With PET-OMat-S+D3(BJ) (machine-learned potential), we obtain for In2SeTe (Cm) a volume per atom of 32 Å3/atom. Calculations on hexagonal Li3P (P63/mmc) with DFT-PBE yield a volume per atom of 15 Å3/atom. Experiment gives Li3P (P63/mmc) a volume of 14.63 Å³/atom (167 K, diffraction).